Computed values

| Crystal | Space group | Case | Theory | Remark | Result | experiment |
|---|---|---|---|---|---|---|
| Sn<sub>2</sub>Fe<sub>3</sub>Mn<sub>3</sub> | P-6m2 | -3% biaxial strain in the (0001) plane | MACE-MPA-0 (machine-learned potential) | - | E(ε) − E(0) 18.42 meV/atom; mean in-plane stress σ<sub>∥</sub> (positive = tensile) -7.419 GPa | - |
| TaLaBa<sub>2</sub>O<sub>6</sub> | R-3 | at 16 GPa | PBE | - | change in cell volume -10.06 % | - |
| InAuSr<sub>4</sub>N<sub>2</sub> | Amm2 | +2.4% uniaxial strain along [100] | PBEsol | - | DOS near E<sub>F</sub> (about ±0.2 eV) 0.257 states/eV per atom; E(ε) − E(0) 3.441 meV/atom; uniaxial stress (tension positive) 1.938 GPa | - |
| ordered Hf<sub>0.5</sub>Ti<sub>0.5</sub>OsAs | Amm2 | - | LDA | - | maximum first-shell As–neighbour separation r<sub>max</sub> 2.818 Å | - |
| BaNiSe2 | R-3m | - | PBEsol | doubtful | computed bandgap energy 0.34 eV | - |
| NiKGeO<sub>4</sub> | Cc | - | PBE+U | - | cell volume per atom 16.4 Å³ per atom | - |
| Al5Co2MnPtAu | Pm | - | PET-OMat-S (machine-learned potential) | - | ΔE<sub>f</sub> -0.53 eV/atom | - |
| Sn5GeSi4 | Imm2 | - | PET-OMat-S (machine-learned potential) | without LO-TO splitting | ω<sub>max</sub>(Γ) 359 cm-1 | - |
| ordered Fe<sub>2</sub>Sb<sub>0.5</sub>As<sub>0.5</sub> | P4mm | -2.4% biaxial strain in the (110) plane | PET-OMat-S (machine-learned potential) | - | cell volume per atom 14.4 Å³ per atom | - |
| zinc-blende gallium antimonide | F-43m | +0.75% uniaxial strain along [110] | PBE | - | cell volume per atom 30.1 Å³ per atom | - |
| anatase-type zirconia | I4<sub>1</sub>/amd | - | RPBE | without LO-TO splitting | ω<sub>max</sub>(Γ) 574 cm-1 | ZrO2 (monoclinic, P21/c): highest zone-centre phonon = 757 cm⁻¹ (highest Raman-active mode, Raman spectroscopy) |
| ZnAuNiRh | F-43m | - | PBEsol | - | ΔE<sub>f</sub> -0.09 eV/atom | - |
| GaSb3N4 | P-43m | - | PET-OMAD-S (machine-learned potential) | - | cell volume per atom 16.5 Å³ per atom | - |
| ordered CdS<sub>0.4</sub>Se<sub>0.2</sub>Te<sub>0.4</sub> | R3m | +1% biaxial strain in the (0001) plane | PBEsol | - | E(ε) − E(0) 1.158 meV/atom; mean in-plane stress σ<sub>∥</sub> (positive = tensile) 0.787 GPa | - |
| B2 TiCo | Pm-3m | - | MEAM (force field) | - | cell volume per atom 12.5 Å³ per atom | - |
| Al<sub>2</sub>InSc<sub>3</sub>N<sub>6</sub> | P3m1 | at 2 GPa | PET-OMAD-S (machine-learned potential) | - | lowest zone-center optical phonon frequency (negative if imaginary) 91.75 cm-1 | - |
| tin dioxide (SnO<sub>2</sub>) | P6<sub>3</sub>mc | +1.5% biaxial strain in the (0001) plane | LDA | - | cell volume per atom 12.5 Å³ per atom | unstrained SnO2 (P42/mnm): volume = 11.92 Å³/atom (diffraction) |
| NaAgClI | R3m | at 2 GPa | PBE | doubtful | lattice parameter c 19.68 Å | - |
| Sn3Ge2SiN8 | Pm | +0.75% uniaxial strain along [100] | PBE | doubtful | orientationally averaged effective hole mass (harmonic average) 1.693 m₀ | - |
| CoPt<sub>2</sub>TiSi<sub>4</sub> | Pm | -1.5% uniaxial strain along [010] | PBE | - | DOS near E<sub>F</sub> (about ±0.2 eV) 0.433 states/eV per atom; E(ε) − E(0) 1.448 meV/atom; uniaxial stress (tension positive) -1.718 GPa | - |
| cubic Laves phase Pt<sub>2</sub>Gd | - | - | LDA | - | DOS near E<sub>F</sub> (about ±0.2 eV) 0.529 states/eV per atom; maximum spin magnetic moment on a single atom 6.869 μB | - |
| In3As2Sb | P3m1 | +2.4% shear strain between [1-100] and [0001] | PBEsol | - | computed bandgap energy 0.00 eV | - |
| PdPtTi<sub>2</sub>Si<sub>2</sub> | Pmn2<sub>1</sub> | +3% biaxial strain in the (100) plane, other dimensions held | PBE | - | E(ε) − E(0) 30.69 meV/atom; mean in-plane stress σ<sub>∥</sub> (positive = tensile) 10.40 GPa | - |
| GaZnPtBa | R3m | - | PBEsol | - | theoretical density 8.103 g/cm^3; mean nearest-neighbour distance 2.740 Å; a-axis lattice constant 4.410 Å; lattice parameter c 17.06 Å; mean distance between the barium site and the 11 closest atoms 3.482 Å | - |
| ordered Ga<sub>0.5</sub>Al<sub>0.5</sub>P<sub>0.5</sub>Sb<sub>0.5</sub> | I-4m2 | - | optB88-vdW | doubtful: it includes the strain energy of another functional's geometry | ΔE<sub>f</sub> -0.32 eV/atom | - |
| Ni4AuCuSn2 | Amm2 | +0.5% uniaxial strain along [100] | PBE | - | DOS near E<sub>F</sub> (about ±0.2 eV) 0.584 states/eV per atom | - |
| ordered MoSe<sub>0.5</sub>Te<sub>1.5</sub> | P3m1 | -1.5% biaxial strain in the (0001) plane | HSE06@PBE | - | computed bandgap energy 0.92 eV | - |
| VZr<sub>2</sub>HfN<sub>4</sub> | Pmm2 | - | PET-OMat-S (machine-learned potential) | - | arithmetic mean of the Voigt and Reuss shear moduli 119.1 GPa; aggregate Young's modulus Y (VRH) 305.5 GPa; ν (Hill average) 0.282; isotropic aggregate V<sub>P</sub> 6.772 km s⁻¹; polycrystalline transverse sound velocity 3.730 km s⁻¹; Debye temperature Θ<sub>D</sub> from the average sound velocity 550.8 K | - |
| MoYSe<sub>3</sub> | P3m1 | +2.4% biaxial strain in the (0001) plane | LDA | - | magnetic moment 0.24 μB/atom | - |
| PtTiS<sub>2</sub>Se<sub>2</sub> | Pm | - | PBE+D3(BJ) | without LO-TO splitting | ω<sub>max</sub>(Γ) 373 cm-1 | - |
| CuAu-ordered GaAlAs2 | P-4m2 | - | LDA | - | cell volume per atom 22.2 Å³ per atom | - |
| YSc<sub>4</sub>N<sub>5</sub> | I4/mmm | - | PBEsol | - | ΔE<sub>f</sub> -2.00 eV/atom | - |